DFT results

PdNi(10-10) slab in R-3m, rhombohedral, 6.1-Å-thick slab
functional: PW91
calculated Eg: 0.00 eV

SnPtSSe3 in C2/m, monoclinic
functional: DFT (LDA)
calculated Eg: 0.26 eV

Li2HCl(10-10) slab in R-3m, rhombohedral, 5.8-Å-thick slab
functional: HSE06@PBE
calculated Eg: 4.94 eV

MnFeAl2(110) slab in P4/mmm, tetragonal, 8.1-Å-thick slab
functional: DFT-PBEsol
calculated Eg: 0.00 eV

rubidium sulfide (Rb2S), (111) thin film, ~9 Å thick, outermost Rb replaced by K
functional: PBEsol+SOC
calculated Eg: 1.89 eV

2H-tungsten ditelluride
functional: HSE06@PBE
calculated Eg: 1.17 eV
measured: WTe2 (1T'): band gap = 0.06 eV (monolayer, film, epitaxial, approximate, spin-orbit gap, STS and ARPES)

InGa2Al2As5 in Cm, monoclinic
functional: DFT-PBE
calculated Eg: 0.56 eV

calcium magnesium silicide (CaMgSi) in Pnma, orthorhombic, (010)-oriented surface, 6.6-Å-thick slab
functional: DFT-PBEsol
remark: doubtful: the gap is so narrow that the bands may be crossed or inverted
calculated Eg: 0.06 eV
measured: bulk CaMgSi (Pnma): band gap = 0.26 eV (photoemission)

Sn4PbGeTe6 in C2/m, monoclinic
functional: DFT-r2SCAN
calculated Eg: 0.35 eV

MgLa2TiO6 in P21/c, (010) surface, 5.6 Å film
functional: DFT-PBEsol
calculated Eg: 3.34 eV

Hf2Sn2Te3SSe4 in P1, triclinic
functional: PBE0
calculated Eg: 1.92 eV

SnGe5(110) slab in C2/m, monoclinic, film thickness: 7.9 Å, termination: H
functional: HSEsol
calculated Eg: 1.93 eV